Computed values

| compound | space group | system | measured | functional | volume per atom [Å^3/atom] |
|---|---|---|---|---|---|
| rhombohedral HgZnSeTe | R3m | - | - | SevenNet-l3i5 (machine-learned potential) | 30.2 |
| Ta2NbAsO10 | Pm | at 10 GPa | - | DFT-PBE | 12.9 |
| monoclinic Cd4S3Se | Pm | - | - | Stillinger-Weber (force field) | 25.5 |
| rhombohedral LiCd5O3F5 | R3m | -0.5% (0001) biaxial strain | - | SevenNet-l3i5+D3(BJ) (machine-learned potential) | 15.2 |
| rhombohedral Ta3W2C5 | R-3m | +1.5% (0001) biaxial strain | - | PET-MAD-S 1.6 (machine-learned potential) | 11.0 |
| tetragonal Li2BaTa2O7 | I4/mmm | - | - | r2SCAN+rVV10 | 11.9 |
| monoclinic Si2GeSn | Cm | -2.4% [100] uniaxial strain | - | MACE-MPA-0 (machine-learned potential) | 24.3 |
| Li3AgAuF5 | Imm2 | - | - | vdW-DF2 | 12.0 |
| trigonal HfSi3C2Ge2 | P3m1 | - | - | DFT-PBE | 15.2 |
| hexagonal TaGe | P63/mmc | at 4 GPa, starting from the NiAs-type structure | - | PET-OMAD-S (machine-learned potential) | 16.1 |
| orthorhombic BaCaTi2O6 | Amm2 | - | - | DFT-PBE | 12.7 |
| Rb2Fe6O7 | Pnnm | - | - | PBE+U | 14.6 |
| trigonal Mo7CrN8 | P3m1 | +1.2% (0001) biaxial strain | - | SevenNet-l3i5 (machine-learned potential) | 10.2 |
| AlInGa2Sb4 | Pm | +1.6% biaxial strain in the (001) plane | - | PET-OMAD-S (machine-learned potential) | 30.8 |
| rhombohedral Al2PSb | R3m | at 2 gigapascals | - | CHGNet 0.3.0 (machine-learned potential) | 23.7 |
| rhombohedral Zr3Si3N8 | R3 | +2.4% (0001) biaxial strain | - | DFT-r2SCAN | 12.2 |
| tetragonal CdSb | P4/mmm | - | CdSb (Pbca): volume 28.46 Å³/atom (diffraction) | DFT-PBEsol | 27.0 |
| 21R-SiC | - | - | SiC (P3m1): volume 10.34 Å³/atom (diffraction) | PET-MAD-S 1.6 (machine-learned potential) | 10.4 |
| monoclinic K2VTa6O18 | C2/m | - | - | PBE+U | 15.4 |
| trigonal HfMo2N3 | P-3m1 | - | - | AM05 | 10.3 |
| Co2Ni3Si10 | I4/mmm | -2.25% biaxial strain in the (001) plane | - | DFT-PBE | 12.8 |
| matlockite (PbFCl) | P4/nmm | - | volume 20.40 Å³/atom (diffraction) | PET-OMat-S (machine-learned potential) | 21.1 |
| ZrTi2N3 | Immm | - | - | DFT-PBE | 10.5 |
| tetragonal LaAgTa2O7 | I-4m2 | - | - | PET-MAD-S 1.6 (machine-learned potential) | 14.7 |